Computed values

We ran r²SCAN+D3(BJ) on Si$_{\mathrm{Sn}}$ (site 1 of 2) in YRu$_{4}$Sn$_{6}$ intermetallic [I$\bar{4}$2m] (1 in 18) and found that its substitution energy is -0.19 eV. We ran PET-OMat-S (machine-learned potential) on V$_{\mathrm{As}}$ (q = 0) (site 1 of 3) in GaAl$_{6}$P$_{4}$As$_{3}$ [R3m] (42-atom cell, from the pure elements) and found that its formation energy is 3.43 eV. We ran DFT (PBEsol) on the (10$\bar{1}$0) facet of Mg$_{6}$Ir$_{2}$Ag intermetallic [P$\bar{3}$m1] (7.9 Å film) (remark: doubtful) and found that its density of states within about 0.2 eV of the Fermi level is 0.439 states/eV per atom. We ran r²SCAN+SOC on Bi$_{\mathrm{Sn}}$ in Ta$_{6}$CoSn$_{2}$ intermetallic [P31m] (1 in 6) (remark: doubtful: it includes the strain energy of another functional's geometry) and found that its substitution energy is 1.38 eV. We ran HISS on MnTe$_{2}$ (manganese telluride) [Cmcm] and found that its largest spin moment on one atom is 4.219 μB. When MnTe2 (Pa-3) is measured, the ordered moment is 4.28 μB (for Mn, at 4 K). We ran DFT (PBEsol) on Au$_{\mathrm{Pd}}$ in Sr$_{2}$Pd intermetallic [I4/mmm] (1 in 9) and found that its substitution energy is -0.36 eV. When Ir$_{2}$Co$_{3}$Rh intermetallic [Pmm2] is calculated with PBEsol+DMFT, the largest lasting moment of a d shell in the paramagnet is 0.718 μB, the largest instantaneous moment of a d shell is 1.641 μB and the mass enhancement of the quasiparticles is 1.710. When Ca$_{\mathrm{Pd}}$ in B2 PdIn (1 in 16) is calculated with PET-MAD-S 1.6 (machine-learned potential), the substitution energy is 0.85 eV. When Pd5Au2Cu [Pbam] is calculated with HISS, the density of states within about 0.4 eV of the Fermi level is 0.466 states/eV per atom. We ran r²SCAN+D4 on As$_{\mathrm{O}}$ in Ba$_{4}$O$_{3}$ (barium oxide) [P$\bar{4}$3m] (1 in 12) and found that its calculated gap between filled and empty levels is 0.000 eV. When P substituting for O (site 3 of 6) in VO3 [C2/m] (8.33% P) is calculated with LDA+U, the net spin moment of the cell is 3 μB and the largest spin moment on one atom is 1.258 μB. When the (010) CdHg$_{4}$SeTe$_{4}$ surface [Imm2] (4.6 Å film) is calculated with TM, the calculated band gap is 1.13 eV. When Cu4Mo3WO14 [P1] is calculated with PET-MAD-S 1.6 (machine-learned potential), the volume is 12.3 Å³/atom. When ZrSc2Sn [P4/mmm] is calculated with PET-MAD-S 1.6 (machine-learned potential), the volume is 22.5 Å³/atom. We ran PET-OMat-S (machine-learned potential) on Sn$_{\mathrm{Nb}}$ in ordered Ta$_{0.8}$Nb$_{0.2}$W [P4/mmm] (1 in 4) and found that its substitution energy is 1.42 eV. When a sheet of Mg$_{2}$Al$_{2}$S$_{2}$Se$_{3}$ is calculated with r2SCAN meta-GGA, the lattice constant a is 3.826 Å and the height between the outermost atoms is 12.33 Å.